Simulation summary

With a learned potential, at 300 K with vibrations, on a structure that the potential relaxed and DFT didn't, we obtain for BeSiN2 (beryllium silicon nitride) (Pmc2_1) a volume at 300 K with vibrations by a learned potential of 8.34 Å³ per atom. Measurements on BeSiN2 (Pna21) find a volume of 8.36 Å³/atom (diffraction). With r²SCAN, we obtain for Ru3Ir (P63/mmc) a shear modulus of 218 GPa and a Young's modulus of 542 GPa. Calculations on BaCaGe (Pnma) with r²SCAN yield a formation energy of -0.72 eV per atom. With r2SCAN+rVV10, we obtain for MgSc2SiSe6 (P-1) a density of 4.18 g/cm³ and a cohesive energy of 4.56 eV/atom. With r2SCAN+rVV10, we obtain for InGeSb (P3) a density of 5.61 g/cm³, an energy above competing phases of 48 meV/atom, a cohesive energy of 3.25 eV/atom and a states at Fermi level of 0.07 per eV per atom. With r2SCAN+rVV10, we obtain for Bi2Cu2Se5 (C2/m) a formation energy of -0.23 eV per atom. Calculations on LiV2Cr2Co2B12 (Immm) with r²SCAN yield a magnetic moment of 0.00 μB per atom. Calculations on Th5Co2Pd13 (C2/m) with r²SCAN yield a volume of 17.9 Å³ per atom. Calculations on ScGe3N5 (P2_1/m) with r²SCAN yield a formation energy of -0.56 eV per atom. Calculations on Ca2Ni3 (P4_332) with r²SCAN yield a density of 4.61 g/cm³, an energy above competing phases of 234 meV/atom, a cohesive energy of 3.51 eV/atom and a states at Fermi level of 0.59 per eV per atom. With r²SCAN, we obtain for AgPt2S3 (R-3m) a magnetic moment of 0.00 μB per atom. With r2SCAN+rVV10, we obtain for Sn2VO4F (P21/c) a formation energy of -2.18 eV per atom. With r2SCAN+rVV10, we obtain for LiGaP4O12 (Pbcn) a formation energy of -2.37 eV per atom. Calculations on Sb4Te2S (R-3m) with vdW-DF3-opt2 yield a volume of 30.0 Å³ per atom. Calculations on Mg2Zn2SiN4 (Pbca) with r²SCAN yield a formation energy of -0.76 eV per atom. Calculations on the (010) facet of CsNdHgTe3 (Cmcm) with r2SCAN+rVV10 (remark: 4f levels left out) yield an ionization energy of 3.13 eV. Calculations on CoMnN2 (P-4m2) with GGA-PBEsol yield a volume of 9.3 Å³ per atom. With r²SCAN, we obtain for HfTi8PbSi2C6 (R3m) a formation energy of -0.87 eV per atom. Calculations on Bi2Se3 (dibismuth triselenide) (Fddd) with r2SCAN+D4 yield a magnetic moment of 0.00 μB per atom. With r²SCAN, we obtain for Y3ScP4 (R3m) a formation energy of -1.61 eV per atom. Calculations on Ba4CoFeN4 (Cm) with HSE06 yield a calculated least direct gap of 1.34 eV and a density of 5.61 g/cm³. With a fit to the RPA's screening (on r2SCAN's bands), we obtain for Bi2O3 (P62) an inverse range of the screening of 1.17 Å⁻¹. With r2SCAN+U, we obtain for Fe3TiO6 (Pna2_1) a volume of 10.9 Å³ per atom. With r²SCAN, we obtain for Ba2CrRuO6 (P-3m1) a density of 6.69 g/cm³, an energy above competing phases of -24 meV/atom and a cohesive energy of 5.50 eV/atom. Calculations on Tl2SiF6 (Fm-3m) with r2SCAN+rVV10 yield a calculated band gap of 5.25 eV. Calculations on ScTaS4 (P2_1/c) (nonmagnetic calculation) with r2SCAN+rVV10 yield a density of 4.76 g/cm³ and a cohesive energy of 5.61 eV/atom. With r2SCAN+U, we obtain for Ti2NbO5 (P-1) a magnetic moment of 0.00 μB per atom. Calculations on AuTaSe (C2/m) with r2SCAN+rVV10 yield a density of 13.25 g/cm³, an energy above competing phases of 69 meV/atom, a cohesive energy of 5.41 eV/atom and a states at Fermi level of 0.40 per eV per atom. Calculations on Ni2ZrO4 (P2_1/c) with r2SCAN+U yield a volume of 10.9 Å³ per atom. Calculations on La2GaP (Cmcm) with r²SCAN yield a formation energy of -1.25 eV per atom. Calculations on Al2IrO6 (P321) with r²SCAN yield a magnetic moment of 0.00 μB per atom. With r²SCAN, we obtain for CaP4 (P2_1/c) a magnetic moment of 0.00 μB per atom.